Calculated properties

wurtzite gallium(III) nitride, under biaxial strain of +3% in the (0001) plane; DFT (PBEsol); average volume per atom 11.9 Å³ per atom; vs expt.: unstrained GaN (P63mc): volume = 11.52 Å³/atom (diffraction)
GaAlCu2S4 [I-4], (001)-plane biaxial strain: -3%, cell clamped out of plane; PET-OMAD-S (machine-learned potential); strain energy per atom 20.21 meV atom⁻¹; mean in-plane stress σ∥ (positive = tensile) -6.388 GPa
ZnCdSe2 [R3m], under biaxial strain of +3% in the (0001) plane; PET-OMAD-S+D3(BJ) (machine-learned potential) (remark: without LO-TO splitting); top zone-centre optical mode 217 1/cm
tantalum mononitride [I4_1md], under biaxial strain of -1% in the (001) plane; DFT (r2SCAN); hole eff. mass (directional harmonic avg.) 0.180 m_0; strain energy per atom 6.246 meV atom⁻¹; mean in-plane stress σ∥ (positive = tensile) -9.147 GPa
barium titanium oxide [Amm2], under biaxial strain of -2.4% in the (100) plane; rigid-ion Morse (force field) (remark: doubtful); average volume per atom 12.6 Å³ per atom; vs expt.: unstrained BaTiO3 (Amm2): volume = 12.87 Å³/atom (diffraction)
CuAlTe2 [P3m1], -1% biaxial strain in the (0001) plane; DFT (PBEsol); strain energy per atom 1.997 meV atom⁻¹; mean in-plane stress σ∥ (positive = tensile) -1.142 GPa
TiZr2HfO8 [P-42m], +1.5% strain along the [001] axis, no transverse cell relaxation; DFT (PBEsol); calculated band gap 3.36 eV
Pt3Ta2SSe9 [P3m1]; PBE+D3(BJ); average volume per atom 20.7 Å³ per atom